[WC] Ti3FeRh2 in P4/mmm, on the lattice of Zr3FeRh2: magnetization M = 0.13 μB/atom
[hybrid DFT (HSE06)] Sc2RhZn in Fm-3m: bulk elastic modulus = 111 GPa
[rev-vdW-DF2] α-BeI2 in Ibam: atomic volume = 33.6 Å³ per atom [experiment: volume 34.29 Å³/atom (diffraction)]
[DFT (r2SCAN)] K2PtS2 in Immm, +2% biaxial strain in the (010) plane: atomic volume = 24.8 Å³ per atom [experiment: unstrained K2PtS2 (Immm): volume 23.82 Å³/atom (diffraction)]
[MACE-MPA-0 (machine-learned potential)] LaAl in P21/m: highest phonon frequency at q = 0 for the cell used in the calculation = 262.8 cm^-1
[hybrid DFT (HSE06)] Cd2SiGeP4 in I-4: computed band-gap energy = 2.11 eV
[hybrid DFT (HSE06)] CoPtCu10 in C2/m, at 3 GPa: computed band-gap energy = 0.00 eV
[DFT-PBEsol] CaReF6 in R-3, +2% biaxial strain in the (11-20) plane, other dimensions held: magnetization M = 0.38 μB/atom
[SevenNet-l3i5 (machine-learned potential)] Ta2Mo3C2N3 in P3m1: bulk elastic modulus = 290 GPa
[DFT (r2SCAN)] La4Pt3O8 in I4/mmm, on the lattice of La4Ni3O8: mean NN distance = 2.161 Å, mean bond length between the Pt site and its 4 nearest neighbours = 1.990 Å
[DFT-PBEsol] In2B2P3Sb in R3m: formation energy from the elements = 0.14 eV per atom
[rSCAN] KCd2BO3BrCl in R3, on the lattice of RbCd2BO3BrCl: computed band-gap energy = 2.91 eV
[HSEsol] AgCu8 in I4/mmm, +0.8% biaxial strain in the (001) plane (remark: doubtful: the k-mesh, or the interpolation on it, may be too coarse): electronic density of states near the Fermi level (within about 0.2 eV) = 0.226 states/eV per atom
[r2SCAN+SOC] YSc3Ga2N6 in P2/m: formation energy from the elements = -1.36 eV per atom
[optB86b-vdW] Heusler MnPd2Sn: atomic volume = 16.1 Å³ per atom [experiment: volume 16.25 Å³/atom (diffraction)]
[DFT (LDA)] Sr6Te2S3Se in C2: atomic volume = 29.3 Å³ per atom